We ran DFT-PBE on Cr2FeSi2P10 (P2_1/c) and found that its net magnetization is 0.3 Bohr magnetons per atom. When Cs2GeSnI6 (P4/m) is calculated with HSE06@PBE, the computed bandgap energy is 0.7 eV. As measured, Cs2GeSnI6 (alloy, R3m) has a band gap of 1.5 eV (film, optical absorption). When MgCdZnS3 (P3m1) (+2.4% biaxial strain in the (0001) plane, other dimensions held) is calculated with HSE06@PBE, the computed bandgap energy is 2.5 eV. We ran WC on InBN2 (P3m1) and found that its electron effective mass is 0.17 mₑ. When In2AlSb2As (P3m1) ((0001)-plane biaxial strain: +2.4%) is calculated with PET-MAD-S 1.6 (machine-learned potential), the min. optical phonon freq. at Γ (imag. as negative) is 33.60 1/cm. We ran MACE-MPA-0+D3(BJ) (machine-learned potential) on Janus SnSSe (P = 4 GPa) and found that its average volume per atom is 22 Å3/atom. We ran DFT (LDA) on In3ClBr2 (P-6m2) and found that its computed bandgap energy is 0.7 eV. When W3MoO12 (Pmm2) ((001)-plane biaxial strain: -4.5%) is calculated with PET-OMat-S (machine-learned potential), the average volume per atom is 14 Å3/atom.